DFT results

[r2SCAN meta-GGA] Sc-Co-Rh-Sn compound Sc₂CoRh₃Sn₂ [Fmmm, no. 69], ε_[100] = -1.5%, uniaxial: V/N = 16.0 Å³/atom
[DFT (PBEsol)] niobium oxide Nb₂O₅ [Pbam, no. 55]: V/N = 17.2 Å³/atom [experiment: Nb2O5 (C2/c): volume = 11.91 Å³/atom (diffraction)]
[HSE06+BSE] palmierite-type Sr₃V₂O₈, ε_[11̄00] = +0.75%, uniaxial: EB of the lowest-lying direct exciton = 1.936 eV, energy of the lowest optically active exciton = 3.908 eV, refractive index at 589 nm including excitonic effects = 2.023
[rMS-RPBEl] Cr-Zn compound CrZn [P4/nmm, no. 129], ferromagnetic alignment: maximum spin magnetic moment on a single atom = 0.000 μ_B
[LAK] barium yttrium tin oxide Ba₂Y₂Sn₂O [I4/mmm, no. 139]: 589 nm reflectivity = 39.07 %, refractive index at 589 nm = 3.095, extinction coefficient κ (λ = 589 nm) = 1.884, refractive index at 193 nm = 1.293, extinction coefficient κ (λ = 193 nm) = 1.860
[HSE06 hybrid DFT] sodium calcium gallium oxide NaCa₂GaO₄ [I4̄2m, no. 121] (remark: doubtful): mh* (harmonic average over directions) = 3.596 mₑ
[r2SCAN meta-GGA] magnesium lanthanum chromium oxide MgLa₂CrO₆ [R3̄, no. 148]: V/N = 11.7 Å³/atom
[PBE0] Au₂CdGeS₄ [Pmn2₁, no. 31]: calculated Eg (direct) = 2.991 eV, median optical transition energy = 6.787 eV
[DFT (PBEsol)] Hf-Ni-Al compound Hf₂NiAl₃ [R3̄m, no. 166]: V/N = 15.9 Å³/atom
[DFT (PBEsol)] Sn3Zn4SeTe6 [C2/m]: mean density of states in a window of roughly ±0.4 eV centred on EF = 0.249 states/eV per atom
[r²SCAN+rVV10] In₂Te₂S₃ [C2/m, no. 12]: mh* (harmonic average over directions) = 0.246 mₑ
[r2SCAN meta-GGA] indium gallium aluminum phosphide InGa₂AlP₄ [P4̄2m, no. 111]: C33 = 132.8 GPa, C44 = 62.57 GPa, Poisson's ratio (Hill) = 0.254, Vickers hardness predicted by an empirical model = 7.449 GPa, polycrystalline longitudinal sound velocity = 6.193 km/s, isotropic aggregate VS = 3.558 km/s